Computed values

HSEsol run on tetragonal Sc₂NiAl₄Ge₂ in I4/mmm, tetragonal, (001) face, film thickness 9.3 Å finished: density of electronic states g(E) within roughly 0.2 eV on either side of the Fermi level = 0.455 states/eV per atom
LAK run on monoclinic ZrTi₄NbN₆ in P2/m, monoclinic, v_N× (site 2 of 4), calculated in a cell of 24 atoms finished: density of electronic states g(E) within roughly 0.4 eV on either side of the Fermi level = 0.439 states/eV per atom
r²SCAN run on L12 VPd₃, (111) face, film thickness 4.4 Å (remark: doubtful) finished: density of electronic states g(E) within roughly 0.2 eV on either side of the Fermi level = 0.764 states/eV per atom, spin polarization ratio near the Fermi energy = 65.63 %
HSE06 run on trigonal ordered In₀.₂₅Al₀.₇₅As₀.₅Sb₀.₅ in P3m1, trigonal, (112̄0) face, film thickness 10.6 Å finished: calculated E_gap = 1.43 eV
r²SCAN run on Zr2Sn in I4/mmm, (101) surface, 13.8 Å film finished: mean distance to the closest neighbouring atom = 2.995 Å, height difference between the highest and lowest nuclei in the film = 11.97 Å, min. internuclear distance = 2.897 Å
PBEsol run on monoclinic ScHf₅N₆ in C2/m, monoclinic, P_N (site 1 of 2), 1 out of 18 finished: density of electronic states g(E) within roughly 0.4 eV on either side of the Fermi level = 0.297 states/eV per atom
r²SCAN run on tetragonal EuGa₄ in I4/mmm, tetragonal finished: net spin moment = 1.38 Bohr magnetons per atom; vs observed: saturation moment per atom 1.4 μB (BaAl4-type tetragonal, single crystal, in a saturating field, 2 K, isothermal magnetisation)
HSE06 run on orthorhombic scandium(III) sulfide in Fddd, orthorhombic, C_S (site 1 of 2), 1 out of 24 finished: lattice parameter a = 7.367 Å, b lattice parameter = 10.27 Å, lattice constant c = 22.39 Å, doped-site bond distance d_avg, averaged over the 4 nearest neighbours = 2.198 Å, relative change in volume per atom = -0.741 %